strontium calcium oxide (SrCa2O3) (P-3m1), pressurized to 4 GPa by HSE => calculated min. direct gap 5.251 eV
BaRh2AsP (I4mm) by GGA-PBEsol => electronic DOS in a window of about ±0.2 eV centered on the Fermi energy 0.619 states/eV per atom, Hill shear modulus 48.65 GPa, VRH-averaged elastic modulus E 123.8 GPa, elastic stiffness coefficient c11 174.1 GPa, elastic stiffness coefficient c12 70.84 GPa, elastic stiffness coefficient c13 60.27 GPa
Hf4CoP (I422) by HSE => atomic volume 17.7 Å3/atom
RbSrH2F (P4/mmm) by HSE => calculated band gap 3.74 eV
Mg-Co-Zn-Cu compound Mg2CoZn2Cu (C2/m) by HSE => atomic volume 14.7 Å3/atom
InGa7Se6S2 (P3m1) by DFT-LDA => electron effective mass m* 0.13 m_e
Mg-La compound Mg2La (Fd-3m), in the unit cell of Mg2Y by SevenNet-l3i5 (machine-learned potential) (remark: without LO-TO splitting) => top zone-centre optical mode 313 1/cm
lanthanum cobalt germanide (LaCoGe3) (I4mm) by PET-OMAD-S (machine-learned potential) => softest optical mode frequency at q = 0 (negative if unstable) 100.9 1/cm
ordered InP0.6Sb0.4 (Imm2) by HSE => calculated min. direct gap 0.264 eV
MgZn5CdTe7 (Cm) by HSE => calculated band gap 2.15 eV
hafnium tin sulfide (HfSnS4) (P2/m) by rVV10 => maximum phonon frequency at Γ (simulation cell) 318.2 1/cm, ΔH_mix relative to HfS2 (P-3m1) and SnS2 (P-3m1) 57.39 meV per atom
TlMgGaI2Br4 (C2) by HSE => calculated min. direct gap 2.796 eV
kotulskite (PdTe) by r2SCAN+D3(BJ)-ATM => electronic DOS in a window of about ±0.2 eV centered on the Fermi energy 0.508 states/eV per atom, average band velocity magnitude at E_F 5.830 10⁵ m/s, unscreened plasma energy averaged over polarisation directions 5.649 eV, in-plane Drude plasma frequency 5.102 eV, ω_p ∥ c 6.611 eV, directionally averaged resistivity–mean free path product 10.18 10⁻¹⁶ Ω m²
lutetium zirconium nitride (LuZr3N4) (Cmmm) by r²SCAN => electronic DOS in a window of about ±0.2 eV centered on the Fermi energy 0.263 states/eV per atom
FeSi (Pm-3m), at 9 GPa by HSE => calculated band gap 0.00 eV [lab value: FeSi (cubic, P213) at ambient pressure: band gap 0.06 eV (single crystal, electrical resistivity)]
copper aluminum selenide (CuAl2Se4) (I-42m) by r²SCAN => electronic DOS in a window of about ±0.2 eV centered on the Fermi energy 0.579 states/eV per atom
Ag-Cd-Sn compound AgCdSn (I4mm) by HSE => calculated band gap 0.00 eV
SrPb2O2I2 (C2/m) by DFT-LDA => hole conductivity effective mass (directional harmonic mean) 1.922 m_e
Sc2Zr2Si3GeAs4 (Fmm2) by r²SCAN => formation energy per atom -0.72 eV/atom
6H-SiC (P6_3mc) by G0W0+BSE => refractive index n at 589 nm with electron-hole interaction 2.606 [lab value: refractive index 2.67 (α, 6H)]
VWRhAg (Pmmm) by GGA-PBEsol => atomic volume 14.4 Å3/atom
Cd2YPO6 (R-3) by r²SCAN => softest optical mode frequency at q = 0 (negative if unstable) 71.38 1/cm, mean clamped-ion dielectric constant 4.302, n_∞ (orientational average) 2.074, birefringence (n_e − n_o) -0.057
InGaAl2SbAs3 (Cm) by GGA-PBEsol => aggregate compressional wave velocity V_P 4.714 km s⁻¹, polycrystalline transverse sound velocity 2.641 km s⁻¹, Debye characteristic temperature from elastic data 297.4 K
potassium rubidium bismuth fluoride (K2RbBiF6) (R3), (11-20) in-plane biaxial strain of +3% by DFT-LDA => energy relative to the unstrained structure 3.512 meV per atom, mean in-plane stress (negative in compression) 0.942 GPa